crystal  space group  system  observed  method  calculated energy band gap [eV]
LiCs2SbCl6  P4/mmm, tetragonal  ordering with P4/mmm symmetry, 33% of pairs unlike  -  HSE06@PBE  1.02
chalcopyrite CdGeP2  -  -  band gap = 1.8 eV  DFT-PBE  0.61
CdSe5  Pmn21  -  -  HSE06@PBE  1.05
MoSnLi2O6  R3, rhombohedral  -  -  HSE06@PBE  3.80